Computed values

Calculations on monoclinic AgBi₆S₉ [C2/m, monoclinic] with r²SCAN+rVV10 yield a theoretical bandgap energy of 0.00 eV.

Calculations on orthorhombic BaAg₂SiS₄ [I222, orthorhombic] with G0W0 with spin-orbit coupling yield a theoretical bandgap energy of 2.16 eV. As measured, BaAg2SiS4 (I-42m) has a band gap of 2.2 eV (powder, diffuse reflectance).

Calculations on NdBiO2Cl2 [P4mm] with HSE06 (remark: 4f levels left out) yield a theoretical bandgap energy of 3.68 eV.

With HSE06+D3, we obtain for Bi2S3 [Pnma] a theoretical bandgap energy of 1.86 eV. Experiment gives it a band gap of 1.3 eV (298 K).

Calculations on K3Mg2F7 [I4/mmm] with HSE06 yield a theoretical bandgap energy of 9.01 eV.

With r2SCAN, we obtain for hexagonal Ti₅GeN₄ [P6₃/mmc, hexagonal] a theoretical bandgap energy of 0.00 eV.

Calculations on orthorhombic LiNb₂O₅ [Cmcm, orthorhombic] with HSE06 yield a theoretical bandgap energy of 0.63 eV.

Calculations on triclinic Y₈Al₇SbO₂₄ [P-1, triclinic] (non-spin-polarized) with r²SCAN0 yield a theoretical bandgap energy of 4.68 eV.